{"formula": "HfZr2TiO8", "sg": "P-4m2", "case": "pressure: 4 GPa", "xc": "optB86b-vdW+U", "computed minimum direct band gap [eV]": 2.723}
{"formula": "rock-salt GeSe", "xc": "rev-vdW-DF2", "lattice parameter a [angstrom]": 5.640, "mass per unit volume [g cm⁻³]": 5.614, "⟨d_NN⟩ [angstrom]": 2.820, "minimum nearest-neighbour distance for Ge [angstrom]": 2.820, "expt.": "a = 5.73 Å (high-temperature cubic B1); GeSe (orthorhombic, Pnma): density = 5.6 g/cm³ (298 K)"}
{"formula": "NaBaHfBiO6", "sg": "P4/nmm", "xc": "r2SCAN", "atomic volume [Å³/atom]": 14.3}
{"formula": "corundum-type Mg4Ta2O9", "sg": "P-3c1", "case": "(11-20) in-plane biaxial strain of -1.5%", "xc": "PET-OMat-S (machine-learned potential)", "elastic strain energy [meV atom⁻¹]": 4.397, "direction-averaged in-plane stress σ_ip (positive for tension) [GPa]": -4.437}
{"formula": "zinc-blende ZnS", "sg": "F-43m", "xc": "PW91", "atomic volume [Å³/atom]": 20.5, "expt.": "volume = 19.78 Å³/atom (diffraction)"}
{"formula": "Janus SnSSe", "case": "(0001) in-plane biaxial strain of -0.5%", "xc": "PET-OMAD-S+D3(BJ) (machine-learned potential)", "atomic volume [Å³/atom]": 22.2}
{"formula": "HfZrN2", "sg": "C2/m", "case": "C2/m order with 50% unlike pairs", "xc": "PBE", "E_f [eV/atom]": -1.76}
{"formula": "MgZnSi2O6", "sg": "Cm", "xc": "HSE06@PBE", "computed minimum direct band gap [eV]": 5.607}